revPBE run on Hf2ZrTiO8 [P-4m2], +2.4% biaxial strain in the (001) plane, other dimensions held finished: calculated Eg^dir = 2.437 eV
HSEsol run on double perovskite Ba2ScTaO6 [Fm-3m] finished: calculated Eg^dir = 4.567 eV; vs observed: band gap = 4.66 eV (powder, diffuse reflectance)
DFT (PBE) run on Cd2HgZn2S5 [Cm], +1% uniaxial strain along [010], other dimensions held finished: energy difference ΔE with respect to the unstrained lattice = 0.539 meV atom⁻¹, σ_uniaxial (tensile > 0) = 0.904 GPa
DFT (PBE) run on TaMoSe4, 2D form finished: density of states within about 0.2 eV of the Fermi energy = 0.478 states/eV per atom
DFT (PBEsol) run on B2Nb2SO7 [Cm], -3% biaxial strain in (010), no Poisson relaxation finished: calculated bandgap = 1.21 eV
HSE06@PBE run on GaSe, sheet, -0.5% uniaxial strain along a shortest lattice vector finished: calculated Eg^dir = 2.729 eV
DFT (PBE) run on IrCr2C2 [Immm] finished: magnetic moment = 0.00 μ_B/atom
GW (G₀W₀@PBEsol) run on ordered Hf0.25Zr0.75O2 [P-4m2], biaxially strained by +1.5% in the (100) plane finished: calculated Eg^dir = 5.754 eV
GFN1-xTB (tight binding) run on alpha-titanium [P63/mmc], -2.4% biaxial strain in (0001), no Poisson relaxation finished: lowest zone-center optical phonon frequency (negative if imaginary) = 152.6 cm-1
HSE06@PBE run on ordered Cd0.25Zn0.75O [Cm], biaxially strained by +0.75% in the (001) plane finished: calculated bandgap = 1.89 eV; vs observed: Cd0.25Zn0.75O (alloy, P63mc): band gap = 2.46 eV (film, near-band-edge luminescence)
DFT (PBE) run on cubic barium titanate finished: a-axis lattice constant = 4.033 angstrom, density = 5.902 g cm⁻³, mean distance to the closest neighbouring atom = 2.184 angstrom; vs observed: a = 4 Å (cubic perovskite, high-temperature paraelectric phase), density = 6.02 g/cm³ (cubic)
DFT (PBEsol) run on Ga3SbTe6, 2D form finished: E_form = -0.15 eV atom⁻¹
DFT (PBE) run on Y2GeSiO7 [Cm], biaxially strained by -1.5% in the (010) plane finished: distance from germanium to the furthest atom in its first coordination sphere = 1.761 angstrom, out-of-plane strain ε⊥ for the (010) orientation = 1.670 %
DFT (PBEsol) run on TiWN2 [R-3m], at 6 GPa finished: atomic volume = 9.5 Å³ per atom
r2SCAN meta-GGA run on CaMnO3 [Pm-3m], at 7.5 GPa (remark: doubtful) finished: calculated bandgap = 1.17 eV; vs observed: CaMnO3 (Pnma) at ambient pressure: optical gap = 1.55 eV (at room temperature, from the onset of optical conductivity)
DFT (PBEsol) run on tungsten diarsenide [P63/mmc] finished: atomic volume = 19.2 Å³ per atom
DFT (PBEsol) run on SnHfO4 [Cmmm], +2.4% biaxial strain in (001), no Poisson relaxation finished: lowest zone-center optical phonon frequency (negative if imaginary) = 118.5 cm-1
DFT (PBE) run on Pd9PtFe2 [P4/mmm], same cell size and shape as Fe2PtNi9 finished: calculated bandgap = 0.00 eV
LAK run on ordered Hf0.5Ti0.5C [R-3m] finished: density of states within about 0.2 eV of the Fermi energy = 0.117 states/eV per atom
BLYP run on GaIn2Sc2N5 [R3m], biaxially strained by +0.75% in the (0001) plane finished: calculated Eg^dir = 1.206 eV
RPBE run on Ti3WO8 [Cmmm] finished: calculated bandgap = 0.00 eV
r2SCAN meta-GGA run on lanthanum hexaboride [Pm-3m], under 4 GPa finished: a-axis lattice constant = 4.123 angstrom, density = 4.828 g cm⁻³, mean distance to the closest neighbouring atom = 1.844 angstrom, shortest B–neighbor distance in the first coordination shell = 1.646 angstrom, distance from boron to the furthest atom in its first coordination sphere = 1.751 angstrom, ΔV/V0 = -2.117 %; vs observed: LaB6 (Pm-3m) at ambient pressure: a = 4.157 Å (single crystal, possible B vacancies, X-ray diffraction); LaB6 (simple cubic, CsCl-type, Pm-3m) at ambient pressure: density = 4.712 g/cm³
r2SCAN meta-GGA run on ordered W0.5Mo0.5Se2 [P-6m2], biaxially strained by +1.5% in the (0001) plane finished: calculated bandgap = 0.87 eV; vs observed: W0.5Mo0.5Se2 (monolayer, P63/mmc): optical gap = 1.63 eV (monolayer, 12 K, photoluminescence)
PET-OMat-S (machine-learned potential) run on AgCoMn2Sb2 [R3m] finished: elastic tensor component C44 = 36.14 GPa